Computed values

With HSE12, we obtain for SrGa$_{2}$Ge$_{2}$ [P-3m1, #164] a density of states N(E) averaged over approximately E$_{F}$ ± 0.2 eV of 0.075 states/eV per atom.
Calculations on Cr$_{7}$Al$_{2}$ [P-3m1, #164] with HSE03 yield a density of states N(E) averaged over approximately E$_{F}$ ± 0.2 eV of 0.471 states/eV per atom.
Calculations on In$_{3}$GaP$_{3}$As [Pm, #6] (-2.25% biaxial strain in the (001) plane, other dimensions held) with PBEsol (remark: without LO-TO splitting) yield a maximum zone-center phonon frequency (no LO-TO splitting) of 364 cm^-1.
With evGW0@r2SCAN, we obtain for MgZn$_{3}$Te$_{4}$ [P-43m, #215] (-1.5% biaxial strain in the (110) plane) a calculated E$_{g}$ of 2.69 eV. In experiments on unstrained MgZn3Te4 (alloy, F-43m), the band gap is 2.4 eV (UV-vis-NIR transmittance).
Calculations on Sc$_{3}$InN$_{4}$ [Cmmm, #65] (+4.5% biaxial strain in the (001) plane) with PET-MAD-S 1.6 (machine-learned potential) yield an average volume per atom of 12.5 Å3/atom.
Calculations on Fe$_{4}$Al$_{3}$ [I4/mmm, #139] with r2SCAN+rVV10 yield a formation enthalpy of -0.19 eV atom⁻¹.
With rVV10, we obtain for CoC2N2SeS [Cm] a magnetization M of 0.14 μB per atom.
With AM05, we obtain for HfTiFe$_{4}$ [F-43m, #216] (remark: doubtful) an average volume per atom of 12.9 Å3/atom.
With HSE06, we obtain for lead titanate (PbTiO$_{3}$) [R3m, #160] (on the lattice of PbHfO3) a calculated smallest valence-to-conduction band gap at the same k-point of 4.108 eV.
With PBEsol, we obtain for Sr$_{4}$Sb$_{2}$O [I4mm, #107] (+2.4% biaxial strain in the (001) plane, other dimensions held) (remark: without LO-TO splitting) a maximum zone-center phonon frequency (no LO-TO splitting) of 253 cm^-1.
Calculations on Ca$_{4}$IrRhAg$_{2}$N$_{2}$ [I4/mmm, #139] with r2SCAN yield an average volume per atom of 19.2 Å3/atom.
With PBE0, we obtain for β-gallium oxide [C2/m, #12] (+2% uniaxial strain along [010]) a calculated smallest valence-to-conduction band gap at the same k-point of 4.803 eV. Measurements on unstrained Ga2O3 (β, C2/m) find a smallest direct gap of 4.9 eV (ARPES).